crystal, space group, functional, volume [A^3/atom], measured
C₁₃H₁₉BO₃, P1̄, r²SCAN+rVV10, 8.3, -
AlGa₄Cu₃Sr₂, P4̄m2, DFT (r2SCAN), 19.2, -
AlNiNb, Amm2, DFT (r2SCAN), 14.1, -
UBaNaO₄, I4mm, r²SCAN+U, 17.7, -
Ca2Pd3Cu, R-3m, DFT (r2SCAN), 18.2, -
AuCu₂Sc₃, P4/mmm, DFT (r2SCAN), 17.8, -
MoNb₃, Fm3̄m, DFT (r2SCAN), 17.3, -
ZnPd₂MgLa, I4̄m2, DFT (r2SCAN), 20.2, -
MnZrHf₄Sb₂, I4/mcm, DFT (r2SCAN), 20.8, -
InMgRbF₆, Imma, DFT (r2SCAN), 16.6, -
Co₄ZrHf₃, R3̄m, DFT (r2SCAN), 16.1, -
Pb₂TeO₅, C2/c, DFT (r2SCAN), 14.8, volume = 14.66 Å³/atom (diffraction)
BiZnAu₆Ba₂, C2/m, DFT (r2SCAN), 26.3, -
Bi₄SnLa₈Te₃, R3̄m, r²SCAN+rVV10, 35.3, -
C₄H₄BrN₂NaO₃, C2/c, r²SCAN+rVV10, 11.2, "volume = 11.88 Å³/atom (298 K, diffraction)"
KCeNbO5, C2/c, DFT (r2SCAN), 17.8, -